Simulation summary

Task: estimate the G0W0 with spin-orbit coupling result for Cd2TeSe (space group #33).
Answer: calculated band-gap energy 1.58 eV

Q: What does DFT-HSE06 give for Co2Rb6O7 (space group #14)?
A: The calculated band-gap energy is 3.21 eV.

Task: estimate the DFT-r2SCAN result for VMnN (space group #129).
Answer: calculated band-gap energy 0.00 eV

Q: What does DFT-r2SCAN give for AgBa (space group #221)?
A: The calculated band-gap energy is 0.00 eV.

Q: What does r²SCAN+rVV10 give for CoBTe3 (space group P-3m1)?
A: The calculated band-gap energy is 0.00 eV.

Q: What does DFT-r2SCAN give for In2MgSr2N4 (space group #11)?
A: The calculated band-gap energy is 0.00 eV.

Task: estimate the r²SCAN+rVV10 result for ReInS3 (space group #2).
Answer: calculated band-gap energy 0.42 eV

Q: What does DFT-r2SCAN give for ZnCu11Ti4 (space group #221)?
A: The calculated band-gap energy is 0.00 eV.

Q: What does DFT-HSE06 give for MgSO3·5H2O (space group Cm)?
A: The calculated band-gap energy is 6.09 eV.

Q: What does r²SCAN+rVV10 give for MoCdTe2 (space group #166)?
A: The calculated band-gap energy is 0.00 eV.

Task: estimate the DFT-r2SCAN result for Sc2CaSi2 (space group #64).
Answer: calculated band-gap energy 0.00 eV

Task: estimate the DFT-HSE06 result for BaSr2Tc2O7 (space group I4/mmm).
Answer: calculated band-gap energy 2.99 eV

Q: What does DFT-r2SCAN give for B3O3N (space group #26)?
A: The calculated band-gap energy is 7.98 eV.

Q: What does r²SCAN+rVV10 give for Re(NH3)2O(OH)2·2H2O (space group #5)?
A: The calculated band-gap energy is 0.77 eV.

Task: estimate the DFT-HSE06 result for Hg3AsS4Cl (space group #186).
Answer: calculated band-gap energy 2.26 eV
Measurements on Hg3AsS4Cl (P63mc) find a band gap of 2.41 eV (optical absorption).

Task: estimate the r²SCAN+rVV10 result for CdHgTeSe (space group #160).
Answer: calculated band-gap energy 0.00 eV